{"formula": "Al5P3As2", "sg": "R3m", "case": "on the lattice of Ga5P3As2", "xc": "GGA-PBE", "calculated smallest direct gap [eV]": 2.088}
{"formula": "CdTiCl6", "case": "sheet, +0.8% biaxial strain in its plane", "xc": "HSE", "calculated smallest direct gap [eV]": 3.390}
{"formula": "hexagonal RbCl", "sg": "P63/mmc", "xc": "HSE06@PBE", "calculated smallest direct gap [eV]": 5.769, "measured": "RbCl (rock salt, Fm-3m): band gap 8.5 eV (mostly low-temperature values)"}
{"formula": "tetragonal Y3Si6N11", "sg": "P4bm", "case": "at a pressure of 9 GPa", "xc": "GFN1-xTB (tight binding)", "calculated smallest direct gap [eV]": 0.560}
{"formula": "rhombohedral Cs2CdSeSO6", "sg": "R3m", "xc": "GW (G0W0 from PBE)", "calculated smallest direct gap [eV]": 5.687}
{"formula": "rhombohedral Pb2BiTaO6", "sg": "R-3", "case": "[11-20] axis strained by +2%, remaining dimensions unchanged", "xc": "HSE06@PBE", "calculated smallest direct gap [eV]": 3.000}
{"formula": "trigonal W2Mo2SSe7", "sg": "P3m1", "xc": "GFN1-xTB (tight binding)", "remark": "doubtful: it relaxed to a cell whose proportions differ from the given one's by over 8%", "calculated smallest direct gap [eV]": 1.096}
{"formula": "hexagonal ordered W0.75Mo0.25Te2", "sg": "P-6m2", "case": "-2.4% uniaxial deformation along [11-20]", "xc": "HSE06@PBE", "calculated smallest direct gap [eV]": 1.527}
{"formula": "monoclinic Ga4Al2As5Sb", "sg": "Pm", "xc": "GGA-PBEsol", "remark": "doubtful: the gap is so narrow that the bands may be crossed or inverted", "calculated smallest direct gap [eV]": 0.145}
{"formula": "r-BN", "sg": "R3m", "xc": "GW (G0W0 from PBE)", "calculated smallest direct gap [eV]": 6.418, "measured": "BN (hexagonal (h-BN), P63/mmc): smallest direct gap 6.4 eV (film, 300 K, photocurrent spectroscopy)"}
{"formula": "rhombohedral Mg4Zn4S5Se3", "sg": "R3m", "case": "biaxially strained by -3% in the (0001) plane", "xc": "GGA-PBE", "calculated smallest direct gap [eV]": 1.880}
{"formula": "alpha-CsSnBr3", "xc": "HSE06@PBE", "calculated smallest direct gap [eV]": 0.663}
{"formula": "tetragonal ordered Sc0.75Ga0.25N", "sg": "P4/mmm", "xc": "PBE0+D3(BJ)-ATM", "calculated smallest direct gap [eV]": 1.940}
{"formula": "cubic LaInO3", "xc": "GGA-PBE", "calculated smallest direct gap [eV]": 2.158}
{"formula": "KNbO3", "sg": "Pm-3m", "case": "+3% biaxial strain in the (001) plane, other dimensions held", "xc": "GGA-PBE", "calculated smallest direct gap [eV]": 2.022}
{"formula": "orthorhombic YAlO3", "sg": "Imma", "xc": "HSE06@PBE", "calculated smallest direct gap [eV]": 6.299}
{"formula": "monoclinic ordered NaCl0.6I0.4", "sg": "C2/m", "case": "biaxially strained by +0.5% in the (001) plane", "xc": "GGA-PBE", "calculated smallest direct gap [eV]": 3.523}
{"formula": "orthorhombic ordered Hf0.25Zr0.75O2", "sg": "Cmmm", "case": "at a pressure of 6 GPa", "xc": "HSE06@PBE", "calculated smallest direct gap [eV]": 5.511}
{"formula": "monoclinic RbOH", "sg": "P21/m", "xc": "GW (G0W0 from PBEsol)", "calculated smallest direct gap [eV]": 5.790}
{"formula": "ordered ZrS1.5Se0.5", "case": "ultrathin sheet", "xc": "HSE", "calculated smallest direct gap [eV]": 1.647}
{"formula": "cubic perovskite BaSnO3", "case": "[111] axis strained by +1%, remaining dimensions unchanged", "xc": "PBE0@PBE", "calculated smallest direct gap [eV]": 3.579, "measured": "unstrained BaSnO3 (cubic perovskite, Pm-3m): smallest direct gap 3.57 eV (single crystal, 300 K, STEM-EELS)"}
{"formula": "monoclinic TaVO5", "sg": "P2/m", "case": "with the lattice vectors of TaNbO5", "xc": "PBE+U", "calculated smallest direct gap [eV]": 1.085}
{"formula": "wurtzite MgTe", "case": "+1.6% uniaxial deformation along [0001]", "xc": "HSE06@PBE", "calculated smallest direct gap [eV]": 3.054, "measured": "unstrained MgTe (β, wurtzite, P63mc): band gap 3.49 eV (direct)"}
{"formula": "LaNbO4", "sg": "P-4m2", "xc": "RPBE", "calculated smallest direct gap [eV]": 2.049, "measured": "LaNbO4 (C2/c): optical gap 4.35 eV (from a fit that allows for excitons, at an unstated temperature, by diffuse reflectance, on a powder)"}